Calculated properties

compound; space group; case; expt.; theory; remark; result
cubic Cu3(AsF6)F6(211) slab; Im-3m, No. 229; outermost layer half a plane of Cu, subsurface F; -; DFT-r2SCAN; -; direction-averaged surface stress (tensile positive) -0.1 N/m
trigonal WFeP8(10-10) slab; P-31c, No. 163; outermost layer WP2, subsurface 2 P; -; DFT-r2SCAN; -; direction-averaged surface stress (tensile positive) -0.7 N/m
LaxSc1−xVO4 (x = 0.625); I41/amd, No. 141; randomly mixed alloy; -; DFT-HSE06; -; theoretical energy band gap 4.31 eV
cubic copper manganese antimonide (MnCuSb); F-43m, No. 216; (110)-oriented surface, outermost layer half a plane of MnCuSb, subsurface MnCuSb; -; DFT-r2SCAN; -; "surface relaxation Δz of the outer Cu atoms (relative to the slab center, outward positive) -0.30 angstrom; surface relaxation Δz of the outer Mn atoms (relative to the slab center, outward positive) -0.57 angstrom; surface relaxation Δz of the outer Sb atoms (relative to the slab center, outward positive) 0.11 angstrom"
PbZrO3; Cm; (010) surface, ending in O over O and 2 Zr, from the bulk band edges; -; DFT-r2SCAN; -; valence band maximum below the vacuum level 5.65 eV
triclinic Mn4Al11(010) slab; P-1, No. 2; outermost layer Al, subsurface Al and, on the other side, outermost layer Mn, subsurface Al; -; DFT-r2SCAN; -; "surface energy γ̄ (mean of top and bottom surfaces) 1.65 J/m²; directionally averaged mean tensile surface stress f 0.6 N/m"
orthorhombic Sr2TbAlSe5; Cmc21, No. 36; Co_Al, at the chemical potential limit most favorable to the defect; -; r2SCAN+rVV10 with HSE06 band edges; -; formation energy with the Fermi level at midgap 0.28 eV
matlockite-type SrClF; P4/nmm; interstitial F; -; r2SCAN with HSE06 band edges; further charges may be stable; "number of unpaired electrons per defect of charge +1 0.00; number of unpaired electrons per defect of charge 0 1; number of unpaired electrons per defect of charge -1 0.00"
karrooite (MgTi2O5); Cmcm; Mg migration by the interstitial mechanism, charge: 2, path: the easiest; -; HSE06 on a learned potential's paths; -; activation barrier for hopping 0.94 eV
trigonal Cs2Sn(NH2)6; P-3, No. 147; V_Cs; -; DD-RSH-CAM; further charges may be stable; "(−/0) acceptor level above the valence band 2.14 eV; (−/0) acceptor level below the conduction band 3.82 eV"
indium monoarsenide (InAs); -; La_In, at the chemical potential limit most favorable to the defect; -; r2SCAN+rVV10 with HSE06 band edges; -; "defect formation energy at the valence band maximum (q = +2) 2.33 eV; defect formation energy at the valence band maximum (q = 0) 2.09 eV"
orthorhombic LaPtGa2Al(001) slab; Imm2, No. 44; outermost layer half a plane of La, subsurface Ga; -; DFT-r2SCAN; -; workfunction 2.50 eV
Rb2CuVS4; Fddd; neutral Rb vacancy, Rb-rich; -; r2SCAN+rVV10; -; unrelaxed E_form 3.88 eV
cubic Ca3AsCl3; Pm-3m, No. 221; V_Cl; -; r2SCAN+rVV10 with HSE06 band edges; -; photoluminescence linewidth at room temperature for recombination of a valence-band hole with the defect in charge state 0 0.46 eV
orthorhombic zirconium disilicide (ZrSi2); Cmcm, No. 63; Al as a dilute alloying solute; -; DFT-r2SCAN; "it replaces Si; with a chemical potential of -0.01 eV for the replaced atom"; E_sol relative to the pure solute element -0.09 eV
orthorhombic tin(II) selenide(100) slab; Pnma, No. 62; outermost layer Sn, subsurface Se, from the bulk band edges; ionisation energy = 4.92 eV (orthorhombic (GeS-type, Pnma), (100) face, XPS secondary cut-off); DFT-HSE06; -; valence band maximum below the vacuum level 4.69 eV
orthorhombic AuSnIrS3(001) slab; Cmcm, No. 63; outermost layer half a plane of AuSnS, subsurface S; -; DFT-r2SCAN; -; workfunction 5.01 eV
Zn3MoN4; Pmn21; neutral N vacancy, site 2a at 0 0.83 0.15, N-rich; -; DFT-r2SCAN; -; "unrelaxed E_form 3.02 eV; change in total magnetic moment 1 μB"
(AlxRh1−x)2O3 (x = 0.75); R-3c, No. 167; randomly mixed alloy; -; DFT-HSE06; -; theoretical energy band gap 3.79 eV
Th2O(PO4)2; Cmce; N on O's site, site 16g at 0.17 0.18 0.42; -; DFT-HSE06; -; "(2+/3+) triple donor level above the valence band 0.41 eV; (2+/3+) triple donor level below the conduction band 6.54 eV; (−/0) acceptor level above the valence band 2.45 eV; (−/0) acceptor level below the conduction band 4.50 eV"
tetragonal Al2SiTe; I-42d, No. 122; N_Te; -; DFT-HSE06; -; "(−/0) acceptor level above the valence band 0.04 eV; (−/0) acceptor level below the conduction band 1.54 eV"
monoclinic Sm2CoScO6; P21/c, No. 14; V_Co, at the chemical potential limit most favorable to the defect; -; r2SCAN with HSE06 band edges; further charges may be stable; formation energy with the Fermi level at midgap 3.03 eV
ZnInGaO4; R3m; F on O's site, site 3a at 0 0 0.36; -; DFT-HSE06; further charges may be stable; "(0/+) donor level above the valence band 3.00 eV; (0/+) donor level below the conduction band 0.03 eV"
SnSiSe3; P21/c; Sn vacancy, in the growth that favours it most; -; r2SCAN+rVV10 with HSE06 band edges; further charges may be stable; formation energy with the Fermi level at midgap 0.22 eV